First-principles data

Task: estimate the HSE06+D3(BJ) result for monoclinic SnMgO3 (P2_1/m) ((001) biaxial strain, ε = +1.5%).
Answer: volume per atom 13.6 Å3/atom

Q: What does PET-OMat-S (machine-learned potential) give for Sn3SiO8 (Immm)?
A: The volume per atom is 11.4 Å3/atom.

Q: What does PBEsol give for hexagonal CdCsP (P-6m2)?
A: The volume per atom is 31.5 Å3/atom.

Q: What does r2SCAN give for C3Si2 (Imm2)?
A: The volume per atom is 9.5 Å3/atom.

Q: What does optB88-vdW give for tetragonal Al2AuZr (P4/mmm)?
A: The volume per atom is 17.8 Å3/atom.

Task: estimate the PBEsol result for tetragonal ZnTi4 (I4/mmm) (remark: doubtful: it relaxed to a cell whose proportions differ from the given one's by over 8%).
Answer: volume per atom 16.0 Å3/atom

Task: estimate the HISS result for orthorhombic Nb2AsP (Imm2).
Answer: volume per atom 16.3 Å3/atom

Q: What does PET-OMat-S (machine-learned potential) give for AgInS2 (R3m)?
A: The volume per atom is 25.5 Å3/atom.
When AgInS2 (R-3m) is measured, the volume is 19.76 Å³/atom (diffraction).

Task: estimate the GFN1-xTB (tight binding) result for ZrIr7 (Fm-3m).
Answer: volume per atom 16.4 Å3/atom

Q: What does r2SCAN give for cubic ZnY2Mg (Fm-3m)?
A: The volume per atom is 24.9 Å3/atom.

Q: What does r2SCAN give for tetragonal ZnAuBaGe2 (I4mm)?
A: The volume per atom is 22.5 Å3/atom.

Task: estimate the PBEsol result for SnGe (P-6m2) (-2% uniaxial strain along [0001]).
Answer: volume per atom 28.1 Å3/atom

Q: What does PET-OMat-S (machine-learned potential) give for monoclinic RbCsH2S2 (Pm) ((100) biaxial strain, ε = +0.75%)?
A: The volume per atom is 30.5 Å3/atom.

Task: estimate the PBEsol result for trigonal Zn2CdTe3 (P31m).
Answer: volume per atom 29.9 Å3/atom

Task: estimate the PET-OMat-S (machine-learned potential) result for tetragonal BeCN2 (I-4m2) (ε_[001] = +2%, uniaxial).
Answer: volume per atom 9.7 Å3/atom

Q: What does PBEsol give for cubic CoCrTa2 (Fm-3m)?
A: The volume per atom is 14.1 Å3/atom.